When CaAl2TiO6 in I-42m (at the lattice parameters of SrAl2TiO6) is calculated with mBJ (remark: doubtful), the calculated band gap is 0.00 eV.
We ran r2SCAN on titanium monoboride in Pnma ((001) biaxial strain, ε = +1.6%) and found that its calculated band gap is 0.00 eV. Measurements on unstrained TiB (Pnma) find a band gap of 0 eV (a metal, no gap).
We ran r2SCAN on HfSSe in P3m1 (P3m1-ordered, unlike-pair fraction 38%) and found that its calculated band gap is 0.51 eV.
When InGa2N2Sb in Imm2 (under biaxial strain of +2% in the (001) plane, other dimensions fixed) is calculated with PBEsol, the calculated band gap is 0.00 eV.
We ran GW (G₀W₀@PBE) on ScInN2 in R-3m and found that its calculated band gap is 2.95 eV.
When hexagonal diamond Si in P63/mmc is calculated with PBE, the calculated band gap is 0.45 eV. In the lab, it shows a band gap of 1.2 eV (4-layer polytype, optical transmission).
We ran PBE0@PBE on Mg2Zn4S3Te3 in P3m1 and found that its calculated band gap is 2.23 eV.
When ReO3-type aluminum fluoride is calculated with GW (G₀W₀@PBE), the calculated band gap is 12.12 eV. In the lab, AlF3 (R-3c) shows a band gap of 11.0 eV (approximate value).
We ran HSE06 on Se in P3221 (at 4.5 GPa) and found that its calculated band gap is 0.62 eV. Measurements on Se (grey selenium) at ambient pressure find a band gap of 1.8 eV (300 K).
We ran HSEsol on ilmenite cadmium titanate in R-3 and found that its calculated band gap is 4.60 eV. When CdTiO3 (R-3) is measured, the band gap is 4.0 eV (film, 151.04 nm, UV-Vis transmission).
We ran PBE0@PBE on InGaO3 in Cm (+3% uniaxial strain along [001], other dimensions held) and found that its calculated band gap is 3.27 eV. Experimentally, unstrained InGaO3 (β-Ga2O3 type, C2/m) has a band gap of 3.3 eV (approximate).
When K2TaNbO6 in P4mm is calculated with PBEsol, the calculated band gap is 1.54 eV. Experiment gives KTa0.5Nb0.5O3 (alloy) a band gap of 3.6 eV.